First-principles data

With HSE, we obtain for chalcopyrite GeP$_{2}$Zn a calculated least direct gap of 2.02 eV. Measurements on it find a smallest direct gap of 2.39 eV (300 K, reflectance spectra).
With HSEsol, we obtain for AsCuK$_{2}$ (Cmcm, no. 63) a calculated least direct gap of 1.98 eV, a calculated band gap with spin-orbit coupling of 1.83 eV, a density of 3.30 g/cm³ and an energy above competing phases of -25 meV/atom.
With r²SCANh, we obtain for Ba$_{3}$O$_{8}$Ta$_{2}$ (R-3m, no. 166) a calculated least direct gap of 6.09 eV, a density of 6.61 g/cm³ and an energy above competing phases of 55 meV/atom.
Calculations on AlAsIn$_{2}$Se$_{3}$ (P1, no. 1) with HSE yield a calculated least direct gap of 1.65 eV.
With HSE, we obtain for Be2Si2AsP3 (C2) a calculated least direct gap of 1.77 eV.
Calculations on Bi$_{10}$Ca$_{2}$O$_{17}$ (P1, no. 1) with r²SCAN+rVV10 yield a calculated least direct gap of 2.85 eV.
Calculations on In$_{3}$S$_{6}$Sc (R3, no. 146) with HSE yield a calculated least direct gap of 2.50 eV.
Calculations on CsGaS$_{2}$-mC16 (C2/c, no. 15) with HSE yield a calculated least direct gap of 4.31 eV and a calculated band gap with spin-orbit coupling of 4.30 eV.
With HSE, we obtain for Li6Si2O7 (P-421m) a calculated least direct gap of 6.90 eV.
Calculations on chalcopyrite As$_{2}$SiZn with HSE yield a calculated least direct gap of 1.75 eV and a calculated band gap with spin-orbit coupling of 1.68 eV. As measured, As2SiZn (I-42d) has a smallest direct gap of 2.13 eV (chalcopyrite, 298 K) and a band gap of 1.7 eV.
Calculations on K2AsS3 (C2/m) with HSE yield a calculated least direct gap of 3.05 eV.
Calculations on AgZnGaTe3 (C2221) with HSE yield a calculated least direct gap of 1.37 eV, a density of 5.73 g/cm³ and an energy above competing phases of 9 meV/atom.
With HSE, we obtain for Cd$_{2}$O$_{4}$Sn (Pbam, no. 55) a calculated least direct gap of 2.12 eV, a density of 7.63 g/cm³ and an energy above competing phases of 21 meV/atom.
With HSE, we obtain for Li2SnTeO6 (Pnn2) a calculated least direct gap of 4.28 eV and a calculated band gap with spin-orbit coupling of 4.28 eV. As measured, Li2SnTeO6 (Pnn2) has a band gap of 4.0 eV.
Calculations on monoclinic Dy$_{2}$O$_{3}$ with r²SCAN0 (remark: 4f levels left out) yield a calculated least direct gap of 6.87 eV. As measured, Dy2O3 (Ia-3) has a band gap of 5.0 eV.
Calculations on CuHfKS$_{3}$ (Cmcm, no. 63) with HSE yield a calculated least direct gap of 1.68 eV. When it is measured, the band gap is 1.7 eV (powder, diffuse reflectance).
With HSE, we obtain for BaO$_{5}$Y$_{2}$Zn (Pnma, no. 62) a calculated least direct gap of 4.75 eV, a calculated band gap with spin-orbit coupling of 4.75 eV, a density of 6.16 g/cm³ and an energy above competing phases of 17 meV/atom.
Calculations on GaLiSe$_{3}$Zn (Cm, no. 8) with HSE yield a calculated least direct gap of 2.48 eV and a calculated band gap with spin-orbit coupling of 2.40 eV.
Calculations on CClF$_{3}$ (Cmc2$_{1}$, no. 36) with HSE yield a calculated least direct gap of 8.31 eV.
Calculations on Na$_{6}$OTe$_{2}$ (P-3m1, no. 164) with r²SCAN yield a calculated least direct gap of 2.06 eV.
Calculations on ordered MgSiAs$_{1.5}$P$_{0.5}$ (C2, no. 5) with HSEsol yield a calculated least direct gap of 1.71 eV, a calculated band gap with spin-orbit coupling of 1.68 eV, a density of 3.35 g/cm³ and an energy above competing phases of 2 meV/atom.
Calculations on elpasolite CrF$_{6}$NaRb$_{2}$ with r²SCAN+U yield a calculated least direct gap of 4.10 eV.
Calculations on Lu$_{2}$O$_{4}$Ra (Cmcm, no. 63) with PBE0 yield a calculated least direct gap of 5.21 eV, a calculated band gap with spin-orbit coupling of 5.11 eV, a density of 9.75 g/cm³ and an energy above competing phases of 83 meV/atom.
Calculations on TlIn3S5 (C2/m) with HSE yield a calculated least direct gap of 2.64 eV.
Calculations on Al$_{2}$SnTe (I-42d, no. 122) with HSE06+D3 yield a calculated least direct gap of 1.67 eV, a density of 4.30 g/cm³ and an energy above competing phases of 109 meV/atom.
Calculations on As$_{4}$BaMg$_{5}$ (P-3m1, no. 164) with HSE yield a calculated least direct gap of 1.78 eV.
With HSE06+D3, we obtain for Cd(OH)Cl (P63mc) a calculated least direct gap of 4.09 eV, a density of 4.68 g/cm³ and an energy above competing phases of -33 meV/atom.
Calculations on Al$_{4}$CdSSb$_{4}$ (Cm, no. 8) with r²SCAN+rVV10 yield a calculated least direct gap of 1.58 eV.
With HSE, we obtain for BaLa$_{2}$S$_{5}$Zn (I4/mcm, no. 140) a calculated least direct gap of 2.30 eV, a density of 4.87 g/cm³ and an energy above competing phases of 3 meV/atom.
Calculations on AgAsO$_{2}$ (C2, no. 5) with HSE yield a calculated least direct gap of 3.85 eV and a calculated band gap with spin-orbit coupling of 3.62 eV.
Calculations on BaCdF$_{4}$ (Cmc2$_{1}$, no. 36) with HSE yield a calculated least direct gap of 6.33 eV.
With HSE, we obtain for BC$_{4}$N$_{4}$Na (Fd-3m, no. 227) a calculated least direct gap of 8.21 eV.